1. FeCo2Al4 (space group I4/mmm): DFT (r2SCAN) theoretical band-gap energy 0.00 eV
2. orthorhombic Y2NiGaSi5 (space group Amm2): DFT (r2SCAN) B0 95 GPa
3. Ge3Se4 (space group C2/m): r2SCAN+rVV10 rigidity modulus 25 GPa, modulus of elasticity 66 GPa
4. orthorhombic Ti3SnO (space group Cmcm): DFT-LDA average volume per atom 14.1 Å3/atom
5. half-Heusler MnCoSb (space group F-43m): DFT (r2SCAN) E_form -0.14 eV per atom
6. tetragonal InS (indium monosulfide) (space group I4/mmm): DFT (r2SCAN) E_form -0.66 eV per atom; vs observed: InS (Pnnm): formation enthalpy -32 kcal/mol (298 K)
7. cubic V6CoPd (space group Pm-3): DFT (r2SCAN) average volume per atom 13.0 Å3/atom
8. tetragonal Nb5Si3 (pentaniobium trisilicide) (space group I4/mcm), dilute Cu dopant: DFT (r2SCAN) E_sol(Cu) -0.50 eV, solution energy of Cu referenced to its chemical potential at saturation -0.47 eV, ΔV per Cu atom 0.0 Å^3, enthalpy of solution at saturation relative to that from the pure element 0.03 eV
9. La6CoIn2 (space group P-62m): DFT (r2SCAN) maximum local magnetic moment 0.16 μB, magnetisation μ0M 0.00 T, unsigned degree of spin polarisation at EF 0.00 %, energy of the lowest non-ferromagnetic order relative to the ferromagnetic state -15 meV per magnetic atom
10. Na2PbNiO4 (space group P2/m), (111) surface: DFT (r2SCAN) r²SCAN adsorption energy of Cl -0.47 eV
11. InNbO4 (space group P2/c): r2SCAN+rVV10 magnetization M 0.00 μB/atom
12. trigonal Ba5Co5O14 (space group P-3m1): DFT (r2SCAN) volumetric mass density 6.13 g/cm^3, E_hull (compound itself excluded from the hull) -3 meV/atom, E_coh 5.13 eV per atom
13. (1 1 2)-oriented orthorhombic CaMgAl surface (space group Imma): DFT (r2SCAN) electron work function 3.60 eV
14. (0 0 1)-oriented monoclinic TaTeS surface (space group P21/m): RPBE adsorption energy of atomic hydrogen at the GGA-RPBE level 0.61 eV
15. monoclinic Zr5Te (space group C2/m): DFT (r2SCAN) B0 96 GPa
16. (2 1 0)-oriented tetragonal CaCu9Si2 surface (space group I41/amd): learned potential, on a structure that it relaxed and DFT didn't MLIP adsorption energy of CO at the MLIP-relaxed geometry, without DFT relaxation -0.69 eV
17. MgSiAsP (space group I212121): r2SCAN+rVV10, with faces that a learned potential relaxed and DFT didn't formation energy of a 5 nm nanoparticle from MLIP-relaxed slabs (no DFT relaxation) -0.288 eV per atom
18. triclinic CuGe12Si16P3 (space group P1), Na interstitial (Na_{i}): DFT (r2SCAN) (remark: may include the filling of a band) interstitial sodium binding energy -1.10 eV, voltage on addition of one Na atom -1.10 V
19. tetragonal MgNiO2 (space group P4/mmm): r2SCAN+U E_form -2.16 eV per atom
20. Sc5TiN6 (space group C2/m): r2SCANh magnetization M 0.00 μB/atom
21. Mg3Nb6O11 (space group P-3m1): r2SCAN+rVV10 volumetric mass density 5.70 g/cm^3, E_hull (compound itself excluded from the hull) -10 meV/atom, E_coh 6.60 eV per atom
22. Y10OsAl3 (space group P63/mmc): DFT (r2SCAN) magnetization M 0.00 μB/atom
23. hexagonal YInO3 (yttrium indium oxide) (space group P63cm): G0W0 with spin-orbit coupling theoretical band-gap energy 4.00 eV; vs observed: band gap 3.8 eV (powder, diffuse reflectance edge)
24. Y2MgCu2 (space group P4/mbm), (221) surface: DFT (r2SCAN) surface formation energy 1.23 J m⁻²
25. HfGa (space group Pnma): DFT (r2SCAN) volumetric mass density 11.17 g/cm^3, E_hull (compound itself excluded from the hull) -40 meV/atom, E_coh 5.20 eV per atom, density of states at the Fermi level 0.44 per eV per atom
26. chalcopyrite magnesium silicon arsenide: DFT (r2SCAN) B0 66 GPa
27. monoclinic Sr2Mg(PO4)2 (space group P21/c): DFT (r2SCAN) E_form -3.06 eV per atom
28. Li2CdZnP2 (space group R3m), (01-12) surface: DFT (r2SCAN) (remark: may be polar) surface formation energy 0.66 J m⁻²
29. orthorhombic Ho2Nb3Si4 (space group Pnma): DFT (r2SCAN) E_form -0.89 eV per atom
30. (0 1 0)-oriented orthorhombic Sr3Zn4Ge4 surface (space group Immm): DFT (r2SCAN) surface formation energy 0.94 J m⁻²
31. Y2Rh2Zn (space group Immm): DFT (r2SCAN) E_form -0.82 eV per atom
32. MgAlON (space group R3m): hybrid DFT (HSE06) theoretical band-gap energy 4.52 eV